Co2SiPN4 (space group #82) was studied in DFT-r2SCAN, where its ρ equals 4.95 g/cm3, its decomposition energy (negative if stable) equals 53 meV atom⁻¹ and its energy of cohesion equals 5.08 eV per atom. B20 CoSi (space group #198) was studied in DFT-r2SCAN, where its lowest Γ-point optical vibrational wavenumber equals 205 cm^-1 and its maximum phonon frequency ω_max at the Gamma point (no NAC) equals 441 cm^-1. In the lab, it shows a highest zone-centre phonon of 423.4 cm⁻¹ (B20 cubic, single crystal, 40 K, inelastic neutron scattering). Within r²SCAN+rVV10, Pt3GeSe5 (space group R-3m) is found to have a ρ of 9.47 g/cm3, a decomposition energy (negative if stable) of 128 meV atom⁻¹, an energy of cohesion of 4.37 eV per atom and a D(E_F) of 0.49 per eV per atom. Within DFT-r2SCAN, AlSrO2F (space group #113) is found to have a magnetization M of 0.00 μB per atom. Ga2BaGeTe5 (space group #2) was studied in DFT-r2SCAN, where its formation energy per atom equals -0.73 eV per atom. Within DFT-r2SCAN, CdGeMoO6 (space group #143) is found to have a formation energy per atom of -1.78 eV per atom. Within DFT-r2SCAN, lanthanum palladium silicide (La2Pd12Si7) (space group #147) is found to have a ρ of 8.57 g/cm3, a decomposition energy (negative if stable) of 0 meV atom⁻¹, an energy of cohesion of 5.08 eV per atom and a D(E_F) of 0.33 per eV per atom. Within DFT-r2SCAN, Li2Cu5AsCl (space group P4/nmm) is found to have a cell volume per atom of 14.0 Å3/atom. Within DFT-r2SCAN, Co3ZnC (space group Pm-3m) is found to have a bulk elastic modulus of 213 GPa. Within DFT-r2SCAN, lanthanum hafnium cobalt silicide (LaHfCoSi) (space group #11) is found to have a maximum on-site magnetic moment of 0.87 Bohr magnetons, a magnetization of 0.13 T, an unsigned degree of spin polarisation at E_F of 15 % and an energetic preference for ferromagnetism over the lowest-lying alternative ordering of 10 meV per magnetic atom. Zn4P2S (space group #96) was studied in r²SCAN+rVV10, where its magnetization M equals 0.00 μB per atom. OsSb2O7 (space group #14) was studied in r²SCAN+rVV10, where its ρ equals 8.11 g/cm3, its decomposition energy (negative if stable) equals 18 meV atom⁻¹, its energy of cohesion equals 4.78 eV per atom and its D(E_F) equals 0.03 per eV per atom. copper iron gallium sulfide (Cu2FeGaS4) (space group #4) was studied in DFT-r2SCAN, where its maximum on-site magnetic moment equals 3.41 Bohr magnetons, its magnetization equals 0.00 T and its energetic preference for ferromagnetism over the lowest-lying alternative ordering equals -261 meV per magnetic atom. Within DFT-r2SCAN, nickel germanide (NiGe4) (space group #2) is found to have a formation energy per atom of -0.05 eV per atom. yttrium scandium oxide (Y3ScO6) (space group #6) was studied in DFT-HSE06, where its calculated E_g equals 5.39 eV. Ca3La2N4 (space group C2/c) was studied in DFT-r2SCAN, where its magnetization M equals 0.00 μB per atom.